DFT results

* In<sub>31</sub>TiO<sub>32</sub> (I4mm): r2SCAN volume per atom 18.3 Å³ per atom
* La<sub>3</sub>Al (Pm-3m), (111)-oriented surface: r2SCAN surface energy σ 0.79 J/m²
* Lu<sub>17</sub>MnAl<sub>6</sub>O<sub>36</sub> (P1), (-111)-oriented surface: r2SCAN (remark: may be polar) surface energy σ 1.76 J/m²
* YCr<sub>8</sub>Ti<sub>7</sub>F<sub>48</sub> (P-1): r²SCAN+U B<sub>0</sub> 30 GPa
* Tl<sub>4</sub>P<sub>2</sub>O<sub>7</sub> (P-3m1): r2SCAN calculated density 7.56 g/cm³, decomposition energy (negative if stable) 11 meV/atom, E<sub>coh</sub> 4.48 eV per atom [experiment: Tl4P2O7 (monoclinic): density = 6.786 g/cm³ (293 K)]
* Tb<sub>2</sub>Ni<sub>2</sub>Cd (Cmmm), (010)-oriented surface: r2SCAN r²SCAN ΔE<sub>ads</sub>(F) -2.697 eV
* HfIr<sub>7</sub>N<sub>16</sub> (P1): r2SCAN total magnetic moment per atom 0.00 Bohr magnetons per atom
* LaIrAs (I4<sub>1</sub>md): r2SCAN modulus of rigidity (G) 36 GPa, elastic modulus (E) 97 GPa
* CuInTeS (Cc): r2SCAN formation enthalpy -0.48 eV per atom
* BaIBr (Pnma): the study of doping limits (r²SCAN+rVV10, against HSE06's band edges) E<sub>C</sub> − E<sub>F</sub> at the n-type doping limit -0.60 eV
* Cu<sub>6</sub>Zn<sub>3</sub>Sn<sub>3</sub>Se<sub>4</sub>S<sub>8</sub> (Cm), Ni replacing Cu (Ni<sub>Cu</sub>): the study of a defect (r²SCAN, along one configuration coordinate) room-temperature linewidth of the acceptor emission band 0.18 eV
* Ni<sub>2</sub>SiO<sub>4</sub> (Fd-3m), (310)-oriented surface: r²SCAN+U surface energy σ 1.91 J/m²
* SrAl2O4 (P21): HSE06 calculated energy band gap 6.02 eV [experiment: optical gap = 6.5 eV (onset of fundamental absorption in VUV spectra)]
* Zr2Mo2C3 (C2/m): r²SCAN, for its lowest face surface energy γ 1.89 J/m², electron work function 3.74 eV
* Nb<sub>3</sub>Cu<sub>2</sub> (I4/mmm): r2SCAN modulus of rigidity (G) 60 GPa, elastic modulus (E) 161 GPa
* Pd2Au5Zn (P4mm): r2SCAN (remark: with spin-orbit coupling) decomposition energy (negative if stable) 31 meV/atom